Simulation summary

PBEsol run on Al₄NPAs₂ (space group I4̄, no. 82) finished: ΔHf = -0.61 eV atom⁻¹
rev-vdW-DF2 run on YbGePCl (space group R3m, no. 160), biaxially strained by +0.8% in the (0001) plane finished: average volume per atom = 24.0 Å³ per atom
optB86b-vdW run on Li6PAs (space group P-6m2) finished: computed Eg^dir = 2.104 eV
PBEsol run on La₂Ti₂O₇ (space group Cmc2₁, no. 36), +3% (001) biaxial strain, out-of-plane dimension fixed finished: computed Eg^dir = 2.764 eV [measured: unstrained La2Ti2O7 (P21): optical gap 4.0 eV]
LDA run on SrCaTa₂O₆ (space group I4̄2m, no. 121), biaxially strained by +3% in the (110) plane finished: mean density of states in a window of roughly ±0.2 eV centred on EF = 0.267 states/eV per atom
PBE run on Co₂PtPd (space group Pmmm, no. 47), spin-paired calculation finished: cell length a = 2.674 angstrom, lattice constant b = 3.622 angstrom, c-axis lattice parameter = 5.358 angstrom, D_calc = 13.42 g/cc, ⟨dNN⟩ = 2.610 angstrom
PW91 run on Sr₃Hg (space group Fm3̄m, no. 225) finished: average volume per atom = 36.4 Å³ per atom
PBE run on FeVO4 (space group Cmcm) finished: average volume per atom = 12.3 Å³ per atom [measured: volume 11.86 Å³/atom (diffraction)]
PBE run on SrIn₂SbP (space group P6₃mc, no. 186), uniaxial [0001] strain of +1.5%, laterally clamped finished: computed Eg^dir = 0.306 eV
r2SCAN run on KMoIn₂F₆ (space group Fm3̄m, no. 225) finished: maximum atom-resolved spin moment = 2.560 μB
SevenNet-l3i5 (machine-learned potential) run on InGa2Al2Sb5 (space group Imm2) finished: average volume per atom = 31.2 Å³ per atom
PET-OMAD-S+D3(BJ) (machine-learned potential) run on HfZrS₂Se₂ (space group P3̄m1, no. 164), biaxially strained by +2% in the (0001) plane finished: elastic strain energy = 7.016 meV per atom, average in-plane stress (σxx + σyy)/2 (tensile > 0) = 2.577 GPa